{"compound": "Nd₅Pt₃", "space_group": "P6₃/mcm", "method": "r²SCAN", "mass density [g/cm^3]": 10.31, "E_compound − E_competing phases [meV/atom]": 39, "density of states at the Fermi level [per eV per atom]": 0.73}
{"compound": "Cd2HfO4", "space_group": "P4122", "method": "HSE", "computed minimum direct band gap [eV]": 3.26, "computed electronic band gap Eg with SOC included [eV]": 3.25}
{"compound": "double perovskite Y₂CoMnO₆", "method": "HSE", "formation energy from the elements [eV/atom]": -2.7}
{"compound": "MgAu₂HfO₄", "space_group": "Pbcm", "method": "r²SCAN", "computed bandgap [eV]": 1.9}
{"compound": "Au₂Cd₃", "space_group": "P3̄m1", "method": "r²SCAN", "net magnetic moment μ [μB per atom]": 0.0}
{"compound": "Al₂TiV₃O₈", "space_group": "R3̄m", "method": "r²SCAN", "volume per atom [Å3/atom]": 10}
{"compound": "La5Ni2Si3", "space_group": "P21/m", "method": "r²SCAN", "volume per atom [Å3/atom]": 25}
{"compound": "AcCo₂Si₂", "space_group": "Pnma", "method": "r²SCAN", "net magnetic moment μ [μB per atom]": 0.0}
{"compound": "HfTi₂O₆", "space_group": "C2/c", "method": "HSE", "computed bandgap [eV]": 4.0}
{"compound": "Cu2MnAl Heusler alloy", "space_group": "Fm-3m", "method": "GGA-PBEsol", "volume per atom [Å3/atom]": 12, "lab value": "volume 13.17 Å³/atom (diffraction)"}
{"compound": "Na₂Nb₂Si₃O₁₂", "space_group": "C2/c", "method": "r²SCAN", "mass density [g/cm^3]": 3.34, "E_compound − E_competing phases [meV/atom]": 18, "cohesive energy [eV/atom]": 6.18}
{"compound": "Li3I2Br", "space_group": "Cmc21", "method": "r2SCAN+rVV10", "incompressibility [GPa]": 19}